DFT results

MACE-MPA-0 (machine-learned potential) run on LaY3O6 (space group R32), R3 atomic arrangement with 38% mixed pairs finished: E_form = -3.63 eV per atom
SCAN run on Mo3ReS8 (space group P-6m2) finished: calculated VBM–CBM gap = 0.00 eV
PBEsol run on InGa2AlO6 (space group Cm), (001)-plane biaxial strain: +0.5% finished: maximum distance from In to its first-shell neighbors = 2.215 Å, relative change in the (001) interplanar spacing = -0.322 %
GFN1-xTB (tight binding) run on TiSi5C6 (space group P3m1), +1% strain along the [11-20] axis, no transverse cell relaxation finished: calculated Eg^dir = 0.881 eV
PBEsol run on rutile hafnium oxide finished: volume per atom = 12.3 Å³ per atom; vs experiment: HfO2 (P21/c): volume 11.53 Å³/atom (diffraction)
PBEsol run on Cd8Se5Te3 (space group P3m1), (0001)-plane biaxial strain: -3% finished: calculated VBM–CBM gap = 0.00 eV
LDA run on Na4Cl3Br (space group Pmmm) (remark: doubtful) finished: harmonic average of the effective mass of holes over crystal directions = 0.805 m₀
PBE+D3(BJ) run on tantalum diselenide (space group P63/mmc), (0001) in-plane biaxial strain of +1.5%, no out-of-plane cell relaxation (remark: without LO-TO splitting) finished: highest phonon wavenumber at q = 0 (without LO–TO splitting) = 255 cm-1